r2SCAN+rVV10 gives monoclinic B2S2O9 [No. 5] a V/N of 10.4 Å³/atom.
DFT-r2SCAN predicts that monoclinic Sn2GeSi [No. 11] has a V/N of 28.6 Å³/atom.
DFT-r2SCAN predicts that monoclinic BaGa5Si3 (barium gallium silicide) [No. 11] has a V/N of 21.8 Å³/atom.
DFT-r2SCAN predicts that Hf12Re3Ir49 [I4/mmm] has a V/N of 15.1 Å³/atom.
DFT-r2SCAN gives monoclinic Na2ZnBe2O4 (sodium zinc beryllium oxide) [No. 8] a V/N of 12.2 Å³/atom.
r2SCAN+rVV10 predicts that RuSi [P63/mmc] has a V/N of 16.6 Å³/atom.
DFT-r2SCAN gives MnCo2CuInSi [R3m] a V/N of 13.4 Å³/atom.
DFT-r2SCAN predicts that tetragonal Mn3IrBe intermetallic [No. 99] has a V/N of 13.2 Å³/atom.
DFT-PBEsol gives hexagonal TiTaNb3Te2Se6 [No. 194] a V/N of 20.7 Å³/atom.
DFT-r2SCAN predicts that orthorhombic Tl3PbNi4O14 (thallium lead nickel oxide) [No. 51] has a V/N of 10.7 Å³/atom.
DFT-r2SCAN gives tetragonal Sc2TiSi (scandium titanium silicide) [No. 129] a V/N of 20.2 Å³/atom.
r2SCAN+rVV10 gives Mg9N2Te6 [Fm-3m] a V/N of 25.1 Å³/atom.
DFT-r2SCAN gives hexagonal CaAgTe2 (calcium silver telluride) [No. 194] a V/N of 30.0 Å³/atom.
r2SCAN+rVV10 predicts that stannite Cu2HgSiTe4 has a V/N of 27.6 Å³/atom.
DFT-r2SCAN gives bct5 Si (non-spin-polarized) a V/N of 17.5 Å³/atom. In the lab, Si (Fd-3m) shows a volume of 20.02 Å³/atom (diffraction).
r2SCAN+rVV10 predicts that rhombohedral TeO3 [No. 148] has a V/N of 13.7 Å³/atom. In the lab, TeO3 (R-3c) shows a volume of 11.27 Å³/atom (diffraction).